With r2SCAN+U, we obtain for Ni$_{3}$MnO$_{4}$ in R-3m, No. 166 an energy of formation of -1.4 eV per atom.
With r²SCAN, we obtain for Li2HfWO6 in R3 (remark: without LO-TO splitting) a top optical phonon of 904 cm⁻¹.
With an independent-particle absorption spectrum (r2SCAN, shifted to HSE06's gap), we obtain for thallium bismuth selenide (TlBiSe$_{2}$) in R-3m, No. 166 (gap: HSE06, wavelength: 589, thickness: 500) a theoretical height of the onset of absorption above the band gap of 0.51 eV, a spread of the onset of absorption between polarisations of 0.15 eV, an absorption coefficient at 589 nm of 19.06 per μm and a limiting solar efficiency of a film 500 nm thick of 14.5 %.
Calculations on dithallium tritelluride (Tl$_{2}$Te$_{3}$) in Cmcm, No. 63 with r²SCAN yield a volume of 37 Å³ per atom. Experiment gives Tl2Te3 (Cc) a volume of 32.91 Å³/atom (diffraction).
Calculations on tantalum rhenium sulfide (Ta₂ReS₆) in Cm, no. 8 with r2SCAN with spin-orbit coupling yield a mean spin splitting at the Fermi level in r2SCAN of 45 meV.
With r²SCAN, we obtain for NaC4N3 in P-1 a density of 1.51 g/cm³, an energy above competing phases of 304 meV/atom and a cohesive energy of 5.62 eV/atom.
With r²SCAN, we obtain for Cs$_{2}$KAl$_{3}$F$_{12}$ in R-3m, No. 166 an electronic permittivity of 2.04, a lowest optical vibration of 36 cm⁻¹, a highest vibration at Γ, with the longitudinal shift of 788 cm⁻¹ and a polar coupling factor 1/ε∞ − 1/ε0 of 0.346.
Calculations on ZnAu2Br4 in Ima2 with r2SCAN+rVV10 yield a volume of 29 Å³ per atom.